Simulation summary

According to r2SCAN with independent particles and HSE06's gap, at long wavelengths, Ca2TmNbO6 (space group Imm2, no. 44) (gap: HSE06, wavelength: 193, thickness: 500) has an independent-particle refractive index in the long-wavelength limit of 1.96 and a zero-frequency birefringence at the independent-particle level of 0.019. At the r2SCAN level, MnPd4Au3 (space group I4/mmm, no. 139) shows a density of 14.04 g cm⁻³, an energy above the convex hull of competing phases of 6 meV/atom, a cohesive energy of the solid of 4.00 eV atom⁻¹ and a total DOS at the Fermi energy of 0.37 per eV per atom. At the r2SCAN level, Ba6PdPt (space group P-31c) shows a cell volume per atom of 50.1 Å³ per atom. At the r2SCAN+rVV10, for the best-conducting or the mean polarisation level, Sn4Se4Br (space group I4/m, no. 87) shows a ħω_p of the lowest plasmon (most conductive polarisation or polarisation average) of 1.20 eV. At the HSE06 level, Cd2Ta2O7 (space group Fd-3m) shows a cell volume per atom of 12.8 Å³ per atom. As measured, Cd2Ta2O7 (Fd-3m) has a volume of 12.71 Å³/atom (diffraction). According to HSE06, CdAuO2 (space group P-1, no. 2) has a cell volume per atom of 14.5 Å³ per atom. According to r2SCAN, with independent particles, TiTa3N4 (space group Pm-3m) has an imaginary part of the film's refractive index at 365 nm of 2.04 and a refractive index n of the film at 365 nm of 0.53. According to r2SCAN, YFe6Ga6 (space group Immm) has a density of 7.57 g cm⁻³, an energy above the convex hull of competing phases of -4 meV/atom, a cohesive energy of the solid of 4.06 eV atom⁻¹ and a total DOS at the Fermi energy of 0.42 per eV per atom. According to r2SCAN, the (331) surface of half-Heusler TiPtSn (space group F-43m) (remark: may be polar) has a surface energy of 1.88 J/m². At the r2SCAN level, LiNb8O10 (space group I41/amd, no. 141) shows an enthalpy of formation of -2.30 eV atom⁻¹. According to r2SCAN, ScMg2Zn (space group Pmma, no. 51) (spin-orbit: if heavy) has an electrical resistivity of a square nanowire 8 nm wide at 300 K (r2SCAN, with any SOC correction) of 41.1 micro-ohm cm. At the Boltzmann equation in r2SCAN level, chalcopyrite CuGaTe2 (space group I-42d) shows a ratio of coherence conductivity κc to total lattice thermal conductivity κL at 300 K (BTE with the r2SCAN functional) of 1.25 %, a ratio of largest to smallest principal lattice thermal conductivity at 300 K from the phonon Boltzmann equation at the r²SCAN level of 1.00, a 300 K lattice thermal conductivity (LTC) in the lowest-κ direction from r2SCAN Boltzmann transport calculations of 11.86 W/m·K, a r2SCAN average phonon linewidth-to-frequency ratio at 300 K of 1.0 % and an average lattice thermal conductivity at 300 K (r2SCAN) of 11.86 W/m·K. As measured, CuGaTe2 (I-42d) has a thermal conductivity of 7.4 W/(m K) (300 K).